Calculated properties

Crystal  Symmetry  Method  Result  experiment
tetragonal MnNi9Sb2  P4/mmm, No. 123  DFT-r2SCAN  electrons per atom (filled shells, Mn 3d) 5.6; band centre from the Fermi level (filled shells, Mn 3d) -2.81 eV; electrons per atom (filled shells, Ni 3d) 8.9; band centre from the Fermi level (filled shells, Ni 3d) -2.15 eV; electrons per atom (filled shells, Sb 5s) 1.6; band centre from the Fermi level (filled shells, Sb 5s) -11.07 eV  -
tetragonal Ba2CoRhO6  I4/mmm, No. 139  r2SCAN+U  reflectance (450 nm) 16 %; reflectance (550 nm) 28 %; reflectance (633 nm) 36 %; reflectance (650 nm) 37 %  -
tetragonal Ti3MnRu4  P4/mmm, No. 123  DFT-r2SCAN  magnetic moment 0.00 μB per atom  -
Mg2Rh5GaB2  P4/mbm  DFT-r2SCAN  quadrupole coupling size (Ga) 15.3 MHz; highest NQR line (Ga) 7.66 MHz; field gradient Vzz (B) 0.33 ×10²¹ V/m²; field gradient's asymmetry (B) 0.05; quadrupole coupling size (B) 0.328 MHz; highest NQR line (B) 0.164 MHz  -
hexagonal Ni2HfSb  P6_3/mmc, No. 194  DFT-r2SCAN  quadrupole coupling size (Hf) 418 MHz; highest NQR line (Hf) 89.5 MHz; field gradient Vzz (Sb) 2.63 ×10²¹ V/m²; field gradient's asymmetry (Sb) 0.00; quadrupole coupling size (Sb) 34.5 MHz; highest NQR line (Sb) 10.4 MHz  -
orthorhombic CrNi2Si3  Pmc2_1, No. 26  DFT-r2SCAN  interband ε2 (3 eV) 16; interband ε2 (5 eV) 14  -
orthorhombic V3SiC  Pnma, No. 62  DFT-r2SCAN  states at the Fermi level 0.51 per eV per atom  -
BaTi4S8  R-3m  DFT-r2SCAN  resistivity times mean free path along worst axis 816 ×10⁻¹⁶ Ω m²; spin polarisation of current 12 %  -
orthorhombic Sr2CoRhIn4  Amm2, No. 38  DFT-r2SCAN  electrons per atom (filled shells, In 5p) 2.4; band centre from the Fermi level (filled shells, In 5p) -2.43 eV  -
tetragonal Ni2RhGa  P4/mmm, No. 123  DFT-r2SCAN  magnetic moment 0.34 μB per atom  -
cubic Mg7Ag  Fm-3m, No. 225  DFT-r2SCAN  electrons per atom (filled shells, Ag 4d) 9.9; band centre from the Fermi level (filled shells, Ag 4d) -5.11 eV  -
tetragonal Ba2IrCuN  P4/mmm, No. 123  r2SCAN+rVV10  nearest neighbours (Ir–N) 1.88 Å; nearest neighbours (Ba–N) 2.85 Å; nearest neighbours (Ba–Cu) 3.41 Å  -
tetragonal YbPd2Si2  I4/mmm, No. 139  DFT-r2SCAN  states at the Fermi level 0.97 per eV per atom  -
orthorhombic AuAlTe2  Ibam, No. 72  r2SCAN+rVV10 shifted to the HSE06 gap  computed onset above band gap 0.78 eV; onset of direct absorption at 10 per μm 2.77 eV; direct absorption at 589 nm 0.88 per μm; efficiency of an ideal solar cell 0.5 μm thick by direct absorption 18.5 %  -
monoclinic Ba4Au2N  P2_1/m, No. 11  DFT-r2SCAN  states at the Fermi level per eV per atom of its element (Ba 5d) 0.58; states at the Fermi level per eV per atom of its element (Au 5d) 0.019; states at the Fermi level per eV per atom of its element (N 2p) 0.20  -
hexagonal LaScO3 (lanthanum scandate)  P6_3/mmc, No. 194  DFT-HSE06  computed band gap 4.91 eV  LaScO3 (Pnma): band gap = 6.0 eV (onset of optical conductivity)